At the rSCAN level, Sc₂PBr in P4/mmm (at p = 12 GPa) shows an atomic volume of 16.7 Å³ per atom.
Measurements on unstrained HInO2 (Pmn21) find a volume of 9.80 Å³/atom (diffraction). At the PBEsol level, HInO₂ in Pmn2₁ (uniaxially strained by -3% along [001]) shows an atomic volume of 9.8 Å³ per atom.
According to PET-OMat-S (machine-learned potential), CoZnO₂ in P3m1 (-2.4% isotropic strain within the (0001) plane) has an atomic volume of 12.1 Å³ per atom.
At the r2SCAN level, La2NiSiS6 in P4/mmm shows an atomic volume of 19.2 Å³ per atom.
According to PET-MAD-S 1.6 (machine-learned potential), GeSi₈C₃ in Cm has an atomic volume of 15.9 Å³ per atom.
In experiments on unstrained CdS (P63mc), the volume is 25.12 Å³/atom (diffraction). At the PBE level, wurtzite CdS in P63mc (-0.75% biaxial strain in the (0001) plane) shows an atomic volume of 25.9 Å³ per atom.
At the PBE level, L10 NiPt shows an atomic volume of 13.4 Å³ per atom.
According to PBEsol, cadmium metastannate in R32 has an atomic volume of 13.0 Å³ per atom.